First-principles data

| compound | symmetry | system | functional | remark | result | expt. |
|---|---|---|---|---|---|---|
| La2Mn2O3Se2 | I4/mmm | spins ferromagnetic | revTPSS | - | average DOS within approximately ±0.2 eV of the Fermi level 0.127 states/eV per atom; spin polarisation near the Fermi level 35.37 %; highest spin magnetic moment among all atomic sites 4.299 Bohr magnetons | La2Mn2O3Se2 (I4/mmm): ordered moment 4.15 μB (for Mn, at 6 K, by neutron powder diffraction) |
| VMoSe2Te2 | No. 156 | on the lattice of TaMoSe2Te2 | PBE+D3(BJ) | doubtful | average DOS within approximately ±0.2 eV of the Fermi level 0.197 states/eV per atom; spin polarisation near the Fermi level -55.81 % | - |
| ZrTaF6 | No. 225 | on the lattice of ZrVF6 | PBE | - | average DOS within approximately ±0.2 eV of the Fermi level 0.787 states/eV per atom; elastic stiffness constant C11 319.1 GPa; elastic stiffness constant C12 29.08 GPa; elastic stiffness constant C44 -14.18 GPa | - |
| CSi7 | No. 146 | +1.6% biaxial strain in the (0001) plane | PBEsol | - | average DOS within approximately ±0.2 eV of the Fermi level 0.139 states/eV per atom; E_strain 5.144 meV atom⁻¹; average in-plane stress (σxx + σyy)/2 (tensile > 0) 3.296 GPa | - |
| Re2SeTe3 | No. 156 | - | r2SCAN | - | average DOS within approximately ±0.2 eV of the Fermi level 0.458 states/eV per atom; spin polarisation near the Fermi level 65.69 %; highest spin magnetic moment among all atomic sites 1.027 Bohr magnetons | - |
| Ti4MoC5 | R-3m | - | PBEsol | - | average DOS within approximately ±0.2 eV of the Fermi level 0.259 states/eV per atom | - |
| Si5C4Ge | No. 156 | - | rVV10 | - | average DOS within approximately ±0.2 eV of the Fermi level 0.180 states/eV per atom | - |
| Pt2GeSi | No. 31 | +0.5% biaxial strain in the (010) plane | vdW-DF | - | average DOS within approximately ±0.2 eV of the Fermi level 0.234 states/eV per atom | - |
| Co2NiSi6 | No. 164 | +5.4% shear strain between [1-100] and [11-20] | optB88-vdW | - | average DOS within approximately ±0.2 eV of the Fermi level 0.256 states/eV per atom; E_strain 8.485 meV atom⁻¹; τ 3.906 GPa | - |
| ruthenium | - | +1.5% biaxial strain in the (10-10) plane | r2SCAN | - | average DOS within approximately ±0.2 eV of the Fermi level 0.817 states/eV per atom; avg. Fermi velocity vF 6.488 10⁵ m/s; E_strain 12.95 meV atom⁻¹; average in-plane stress (σxx + σyy)/2 (tensile > 0) 10.03 GPa | - |
| SnPbGe2 | No. 115 | -1.5% biaxial strain in the (110) plane, other dimensions held | optB86b-vdW | doubtful | average DOS within approximately ±0.2 eV of the Fermi level 0.118 states/eV per atom | - |
| Mn3Ru3Sn2 | No. 99 | - | PBEsol | - | average DOS within approximately ±0.2 eV of the Fermi level 1.022 states/eV per atom; spin polarisation near the Fermi level 13.02 %; highest spin magnetic moment among all atomic sites 2.811 Bohr magnetons | - |
| W3Mo2 | No. 69 | - | PBE | - | average DOS within approximately ±0.2 eV of the Fermi level 0.507 states/eV per atom | - |
| Nb2S3Se | No. 156 | -2% biaxial strain in the (0001) plane | r2SCAN | - | average DOS within approximately ±0.2 eV of the Fermi level 0.826 states/eV per atom | - |
| CoNi2Si6 | Immm | - | PBEsol | - | average DOS within approximately ±0.2 eV of the Fermi level 0.135 states/eV per atom | - |
| AlNi | No. 166 | +1.5% biaxial strain in the (0001) plane | PBE | - | average DOS within approximately ±0.2 eV of the Fermi level 0.398 states/eV per atom; avg. Fermi velocity vF 6.422 10⁵ m/s; E_strain 4.090 meV atom⁻¹; average in-plane stress (σxx + σyy)/2 (tensile > 0) 3.773 GPa | - |
| HfZrSe3Te3 | Pm | - | vdW-DF-cx | - | average DOS within approximately ±0.2 eV of the Fermi level 0.236 states/eV per atom | - |
| tantalum digermanide | No. 139 | +3% uniaxial strain along [100] | rev-vdW-DF2 | - | average DOS within approximately ±0.2 eV of the Fermi level 0.290 states/eV per atom; avg. Fermi velocity vF 7.683 10⁵ m/s; E_strain 8.030 meV atom⁻¹; axial stress under uniaxial loading (tensile positive) 4.846 GPa | - |
| B2 ScAg | - | - | PBEsol | - | average DOS within approximately ±0.2 eV of the Fermi level 0.844 states/eV per atom; avg. Fermi velocity vF 4.381 10⁵ m/s; arithmetic mean of the Voigt and Reuss shear moduli 34.63 GPa; modulus of elasticity (Hill average) 92.33 GPa; elastic stiffness constant C11 119.6 GPa; elastic stiffness constant C12 78.43 GPa | - |
| HfTi3N2 | No. 38 | - | LDA | - | average DOS within approximately ±0.2 eV of the Fermi level 0.481 states/eV per atom | - |
| SbGaSe2Te | No. 8 | +3.6% uniaxial strain along [001] | PBE+D3(BJ) | - | average DOS within approximately ±0.2 eV of the Fermi level 0.174 states/eV per atom; E_strain 5.271 meV atom⁻¹; axial stress under uniaxial loading (tensile positive) 1.796 GPa | - |
| TaNbC2 | No. 123 | - | LDA | - | average DOS within approximately ±0.2 eV of the Fermi level 0.341 states/eV per atom; avg. Fermi velocity vF 8.401 10⁵ m/s | - |
| Mg7Ta | No. 225 | +3% uniaxial strain along [001] | r2SCAN+rVV10 | doubtful | average DOS within approximately ±0.2 eV of the Fermi level 0.347 states/eV per atom | - |
| rock-salt indium monotelluride | - | at 4 GPa | PBEsol | - | average DOS within approximately ±0.2 eV of the Fermi level 0.407 states/eV per atom | - |